crystal & space group & system & theory & remark & result & experiment \\
\hline
AuAg4In & Cmmm & (100) surface, 8.2 Å film & r²SCAN & - & specific surface energy 1.0 J/m^2 & - \\
hexagonal LaBr$_3$ & - & iodine replacing bromine (IBr), substituted fraction x = 1/18 & DD-r²SCANH & - & calculated largest eigenvalue gap in the neighborhood of the Fermi level 5.319 eV; calculated ε(lowest unoccupied) − ε(highest occupied) 5.319 eV & undoped LaBr3 (P63/m): band gap = 5.9 eV \\
trigonal Ti$_3$Cu$_4$Al$_2$ & #164 & - & PBEsol & - & density of electronic states g(E) within roughly 0.2 eV on either side of the Fermi level 0.563 states/eV per atom; spin polarisation in the vicinity of the Fermi level 25.42 %; Hill-averaged shear modulus G$_H$ 60.55 GPa; E$_{Hill}$ 159.0 GPa; stiffness matrix element C11 246.8 GPa; stiffness matrix element C12 105.8 GPa & - \\
hexagonal NbRuGe & #187 & neutral ruthenium antisite on the germanium site (RuGe), 36-atom supercell, referenced to the pure elements & PBEsol & doubtful & defect formation energy 2.0 eV & - \\